DFT results

With r2SCAN, we obtain for pyrite-type SiN2 (under uniaxial strain of +1% in the [111] direction) (remark: without LO-TO splitting) a highest-frequency Γ mode without LO–TO splitting of 1014 cm^-1.
With PBEsol, we obtain for Zr2TiNbGe2 [P-4m2] (remark: without LO-TO splitting) a highest-frequency Γ mode without LO–TO splitting of 321 cm^-1.
Calculations on Li2CaOS [P4/mmm] with SevenNet-l3i5 (machine-learned potential) (remark: without LO-TO splitting) yield a highest-frequency Γ mode without LO–TO splitting of 473 cm^-1.
Calculations on Ga4AlP2As3 [R3m] (-3% (0001) biaxial strain) with HSE06 (remark: without LO-TO splitting) yield a highest-frequency Γ mode without LO–TO splitting of 450 cm^-1.
Calculations on delafossite CuGaO2 [R-3m] (at p = 7.5 GPa) with r2SCAN (remark: without LO-TO splitting) yield a highest-frequency Γ mode without LO–TO splitting of 762 cm^-1. When CuGaO2 (rhombohedral delafossite, R-3m) at ambient pressure is measured, the highest zone-centre phonon is 729 cm⁻¹ (Raman spectroscopy).
Calculations on La2RuCu3 [R-3m] with PBEsol (remark: without LO-TO splitting) yield a highest-frequency Γ mode without LO–TO splitting of 220 cm^-1.
Calculations on Zn2SSe [R3m] with r2SCAN (remark: without LO-TO splitting) yield a highest-frequency Γ mode without LO–TO splitting of 301 cm^-1.
With PBEsol, we obtain for Cu2NbAs2 [P-3m1] (remark: without LO-TO splitting) a highest-frequency Γ mode without LO–TO splitting of 241 cm^-1.
Calculations on Rb2Au2HfS4 [C222] (keeping the Rb2Ag2HfS4 lattice) with r2SCAN (remark: without LO-TO splitting) yield a highest-frequency Γ mode without LO–TO splitting of 357 cm^-1.
Calculations on GaAl3AsSb3 [P3m1] (+2.4% uniaxial strain along [0001]) with PET-OMAD-S (machine-learned potential) (remark: without LO-TO splitting) yield a highest-frequency Γ mode without LO–TO splitting of 330 cm^-1.
With HSE06+D3(BJ), we obtain for HfTiSe2Te2 [P2/m] (under uniaxial strain of +2% in the [010] direction) (remark: without LO-TO splitting) a highest-frequency Γ mode without LO–TO splitting of 269 cm^-1.
With PBEsol, we obtain for RbKI2O6 [Pm] (remark: without LO-TO splitting) a highest-frequency Γ mode without LO–TO splitting of 763 cm^-1.
With r2SCAN, we obtain for CaIrSn [P4/nmm] (at 6 GPa) (remark: without LO-TO splitting) a highest-frequency Γ mode without LO–TO splitting of 236 cm^-1.
Calculations on Rh4CuAl5 [P-6m2] with MACE-MPA-0 (machine-learned potential) (remark: without LO-TO splitting) yield a highest-frequency Γ mode without LO–TO splitting of 292 cm^-1.
Calculations on TlTeH [P-1] (+1.6% (100) biaxial strain) with r²SCAN+rVV10 (remark: without LO-TO splitting) yield a highest-frequency Γ mode without LO–TO splitting of 4351 cm^-1.
Calculations on SrScInSnO6 [R3] with r²SCAN+D3(BJ)-ATM (remark: without LO-TO splitting) yield a highest-frequency Γ mode without LO–TO splitting of 670 cm^-1.